Calculated properties

C8Lu (P6/mmm, #191), lattice fixed to that of LaC8 by N12-SX -> calculated E_gap 0.00 eV
InIrMgZr (F-43m, #216) by hybrid DFT (HSE06) -> calculated E_gap 1.13 eV
HgNScZr2 (P4/mmm, #123) by hybrid DFT (HSE06) -> calculated E_gap 0.00 eV
CdO5SiSn (C2/c, #15), at a pressure of 8 GPa by optB88-vdW -> calculated E_gap 2.34 eV
As3BGa3N (Pmm2, #25) by HISS -> calculated E_gap 0.55 eV
Fr2CuAgSO3 (Cm) by hybrid DFT (HSE06) -> calculated E_gap 2.25 eV
CoSn2 (Fm-3m, #225), biaxial ε∥ = +1%, (001) plane by hybrid DFT (HSE06) -> calculated E_gap 0.00 eV
Mo2N4NbZr (P4/mmm, #123), lattice fixed to that of ZrTi2NbN4 by hybrid DFT (HSE06) -> calculated E_gap 0.00 eV
ordered Sn0.125Si0.875 (Amm2, #38), ε_[001] = +2.25%, uniaxial by B3PW91 -> calculated E_gap 1.15 eV
AsOYZn (P4/nmm, #129), lattice fixed to that of LaZnAsO by hybrid DFT (HSE06) -> calculated E_gap 1.68 eV [expt.: unstrained AsOYZn (P4/nmm): band gap = 1.9 eV (optical)]
MgSe (P42/mnm, #136), biaxial ε∥ = -0.8%, (100) plane by DFT (PBEsol) -> calculated E_gap 2.54 eV [expt.: unstrained MgSe (zinc blende, F-43m): band gap = 4.05 eV (300 K)]
CGe3Si3Sn (Cm, #8) by optB86b-vdW -> calculated E_gap 0.00 eV
Cu2Ga2SeTe3 (C2, #5) by revPBE0+SOC -> calculated E_gap 1.73 eV
As5BaCa8P (P1, #1) by hybrid DFT (HSE06) -> calculated E_gap 2.00 eV
Ag3TaSSe3 (R3m) by DD-PBE0 -> calculated E_gap 2.85 eV
zinc-blende Si0.5Ge0.5, [001], [110] shear strain component = +3.6% by DFT (r2SCAN) -> calculated E_gap 0.56 eV [expt.: Si0.5Ge0.5 (alloy, amorphous): optical gap = 1.43 eV (film, hydrogenated a-Si,Ge:H, about 50 at.% Ge, magnetron sputtered, Tauc plot)]
Mg2O2S2Zr (Cm, #8) by DFT (PBEsol) -> calculated E_gap 2.16 eV
Ge2Rh2Ti (I4/mmm, #139), biaxial ε∥ = +2%, (001) plane by TM -> calculated E_gap 0.00 eV
In5YZn (P4/mmm, #123) by optB88-vdW -> calculated E_gap 0.00 eV
AlGa4InSb6 (P3m1, #156), ε_[11-20] = -4.5%, uniaxial by AM05 -> calculated E_gap 0.00 eV
ordered Rb0.75K0.25I (Cmmm, #65) by DFT (PBEsol) -> calculated E_gap 3.80 eV
Mg4O8PbSi (P3m1, #156) by DFT (PBEsol) -> calculated E_gap 1.95 eV
WPtAl (P4/nmm) by hybrid DFT (HSE06) -> calculated E_gap 0.00 eV
Ga3N2P (Cmc21, #36) by r2SCAN+rVV10 -> calculated E_gap 2.24 eV
As4BaPb4Sr (P2/m, #10) by DFT-LDA -> calculated E_gap 0.00 eV
GaHf4Ni (I422, #97) by hybrid DFT (HSE06) -> calculated E_gap 0.00 eV
La2MgO6Si (R-3, #148) by r2SCAN+D3(BJ)-ATM -> calculated E_gap 4.45 eV
Hf2C (P-3m1) by HSEsol -> calculated E_gap 0.00 eV
HfO7Si2V (C2, #5) by HISS -> calculated E_gap 4.46 eV
AlAsSeSi (P3m1, #156) by RS-DDH -> calculated E_gap 1.51 eV
In2MgO4 (R3m, #160) by WC -> calculated E_gap 1.25 eV
CGe2Si5 (I-42m, #121) by HLE17 -> calculated E_gap 1.02 eV